- Mn4NiC2As (P-6m2), +1.6% biaxial strain in the (11-20) plane, other dimensions held: PBEsol average DOS within approximately ±0.2 eV of the Fermi level 0.693 states/eV per atom, spin polarisation in the vicinity of the Fermi level -20.66 %, highest spin magnetic moment among all atomic sites 2.106 Bohr magnetons, strain energy E$_{s}$ 7.000 meV/atom, ⟨σ$_{∥}$⟩ (tension positive) 6.672 GPa
- RbScHf$_{2}$O$_{6}$ (No. 123): PBEsol m$_{h}$* (harmonic average over directions) 1.873 m0, G$_{VRH}$ 81.13 GPa, modulus of elasticity (Hill average) 206.3 GPa, second-order elastic constant C$_{11}$ 307.8 GPa, second-order elastic constant C$_{12}$ 85.65 GPa
- Mg$_{3}$Ag$_{2}$P$_{2}$S (No. 123), at 4 GPa: PET-OMAD-S (machine-learned potential) atomic volume 16.8 Å^3/atom
- Ga4SnSb2Te (Fmm2), +2.4% biaxial strain in the (001) plane: Hartree-Fock strain energy E$_{s}$ 10.44 meV/atom, ⟨σ$_{∥}$⟩ (tension positive) 2.182 GPa
- lanthanum(III) oxide (No. 62): r2SCAN+D3(BJ) calculated minimum vertical band gap 3.166 eV [expt.: La2O3 (C-form, Ia-3): optical gap 5.6 eV (film, onset of strong absorption, UV absorption edge)]
- La$_{4}$N$_{2}$O$_{3}$ (No. 12), +2.4% biaxial strain in the (001) plane, other dimensions held: PBEsol strain energy E$_{s}$ 12.96 meV/atom, ⟨σ$_{∥}$⟩ (tension positive) 4.479 GPa
- Mg2Pt4B (Cmmm), -2% biaxial strain in the (001) plane: PET-OMAD-S (machine-learned potential) strain energy E$_{s}$ 13.48 meV/atom, ⟨σ$_{∥}$⟩ (tension positive) -7.678 GPa
- ordered Cs$_{0.5}$Na$_{0.5}$O (No. 15): HLE17 CBM effective mass 0.88 m0
- P2O3 (R3m): HSE06+BSE binding energy E$_{bind}$ of the lowest momentum-direct exciton 1.624 eV, excitation energy of the lowest-lying bright excitonic state 4.035 eV, index of refraction at 589 nm (excitons included) 1.861
- Nb$_{3}$Ru$_{2}$Mo$_{2}$ (No. 166): PBEsol average DOS within approximately ±0.2 eV of the Fermi level 0.921 states/eV per atom
- Ca$_{2}$Co$_{2}$CuO$_{5}$ (No. 38), +1% biaxial strain in the (001) plane: r²SCAN atomic volume 11.9 Å^3/atom
- Ag$_{3}$PSe$_{4}$ (No. 31), -0.8% biaxial strain in the (100) plane: HSE06 (remark: doubtful: this method may have relaxed the cell to another structure than the given one) atomic volume 25.1 Å^3/atom
- MnPd$_{2}$Ga (No. 225): PBEsol ΔE$_{f}$ -0.43 eV/atom [expt.: formation enthalpy -218 kJ/mol (L21)]
- ordered Hf$_{3}$Ge$_{0.5}$Si$_{0.5}$ (No. 200): HSE06 atomic volume 19.9 Å^3/atom
- ZrNi2Si2 (I4/mmm): r²SCAN a-axis lattice constant 3.751 angstrom, c-axis lattice parameter 9.642 angstrom, theoretical density 6.484 g/cc, mean nearest-neighbour distance 2.381 angstrom, minimum first-shell coordination distance d$_{min}$ of Si 2.252 angstrom, longest Si–X distance (X = first-shell neighbor) 2.327 angstrom [expt.: a = 3.75, c = 9.68 Å (diffraction)]
- Nb$_{3}$Co$_{2}$Al$_{3}$ (No. 189): r²SCAN second-order elastic constant C$_{13}$ 114.1 GPa, second-order elastic constant C$_{33}$ 255.6 GPa, second-order elastic constant C$_{44}$ 104.4 GPa, highest spin magnetic moment among all atomic sites 1.102 Bohr magnetons, Voigt-Reuss-Hill Poisson ratio ν$_{VRH}$ 0.268, longitudinal sound velocity v$_{l}$ (polycrystalline) 6.630 km/s